Calculated properties

Formula, Space group, experiment, Theory, Bulk elastic modulus [GPa]
Sn2TlNaK2O6, Cm, -, r2SCAN, 67
AlPr12Ge8Si3, Amm2, -, r2SCAN, 74
GaNi2Ba2P, Cmc2_1, -, r2SCAN, 57
B20 RuGe, P2_13, -, r2SCAN, 187
Fe3MnGeTe2Br2, P3m1, -, r2SCAN, 25
Pb2Li6O7, P-1, -, r2SCAN, 63
hexagonal Pt3U, -, bulk modulus = 209 GPa, PBEsol, 226
MgNi21In6N7, R-3, -, r2SCAN, 201
VAl2Li2O5, P-1, -, r2SCAN, 164
Sn3Cu4Sb, P-6m2, -, r2SCAN+rVV10, 94
Ag2Sr3As3, C2/c, -, r2SCAN, 48
Ca3MgO4, Pm-3m, -, r2SCAN, 125
Bi2Ba5Te2, P2_1/c, -, r2SCAN+rVV10, 24
Nb3Sc6C8, P1, -, r2SCAN, 169
Mn4Cu3CeO12, Im-3, -, r2SCAN, 206
Sr3VO8As, R3, -, r2SCAN, 90
YNi4As2, P42/mnm, -, r2SCAN, 160
In3SbTe2, P-3m1, -, r2SCAN+rVV10, 53
W2ZrO8, P2_1/m, "W2ZrO8 (alpha, cubic, P213): bulk modulus = 74.5 GPa (300 K, resonant ultrasound)", r2SCAN+rVV10, 87
RuZr2BaGe, P4/nmm, -, PBEsol, 26
BaSe3, P-42_1m, -, r2SCAN, 33
Ni2MoO6, Pbcn, -, r2SCAN+U, 194
Rh7AsP3, I4/mmm, -, r2SCAN, 176
SiC, Aem2, "SiC (β (cubic), F-43m): bulk modulus = 224 GPa", r2SCAN, 202